Compound  Symmetry  System  Theory  Remark  Result  expt.
SnPbSTe  #12  -  r2SCAN meta-GGA  -  lowest zone-center optical phonon frequency (negative if imaginary) -51.85 cm-1  -
Rb2Ca2SbBi  #99  -1.5% uniaxial strain along [100]  DFT-LDA  -  cell volume per atom 38.2 A^3/atom  -
LaCaNO  #160  on the lattice of SrLaNO  DFT-LDA  -  computed direct gap E_g,dir 1.886 eV  -
tetragonal PbTiO3  P4mm  +2.25% shear strain between [001] and [100]  DFT (PBEsol)  without LO-TO splitting  highest-frequency Γ mode without LO–TO splitting 677 cm-1  unstrained PbTiO3 (tetragonal perovskite, P4mm): highest zone-centre phonon = 626.8 cm⁻¹ (ceramic, 300 K, unpolarised Raman)
Zn3Mg4O7  #139  -3% biaxial strain in the (001) plane  r2SCAN meta-GGA  -  E_strained − E_unstrained 19.20 meV/atom; average of the two in-plane principal stresses (tension taken as positive) -11.53 GPa  -
SrCa3Au4Sb4  Fmm2  -  PET-OMAD-S (machine-learned potential)  -  Hill-averaged shear modulus G_H 26.23 GPa; Hill Young's modulus E_H 67.48 GPa; highest Γ-point phonon frequency of the simulation cell 187.8 cm-1; Voigt-Reuss-Hill Poisson ratio ν_VRH 0.286; longitudinal sound velocity v_l (polycrystalline) 3.287 km/s; polycrystalline shear wave velocity 1.799 km/s  -
VSi4C5  P3m1  -  DFT (PBEsol)  -  DOS near E_F (about ±0.2 eV) 0.266 states/eV per atom; spin polarisation near the Fermi level -15.94 %; Hill-averaged shear modulus G_H 132.6 GPa; Hill Young's modulus E_H 330.0 GPa; c11 457.2 GPa; c12 119.2 GPa  -
Sn4Se7S  R3m  -  DD-r²SCANH  -  computed E_g 1.23 eV  -
AlCu2Ni  #123  -  PET-OMat-S (machine-learned potential)  without LO-TO splitting  highest-frequency Γ mode without LO–TO splitting 307 cm-1  -
Au3Ag  Pmm2  at 3 GPa  EAM (force field)  -  cell volume per atom 16.6 A^3/atom  -
Mg3CaH4As4  #3  -  DFT (PBEsol)  -  lowest zone-center optical phonon frequency (negative if imaginary) 65.86 cm-1  -
ZrHf2S4Se2  #8  -  r²SCAN+D3(BJ)  -  lowest zone-center optical phonon frequency (negative if imaginary) 58.59 cm-1  -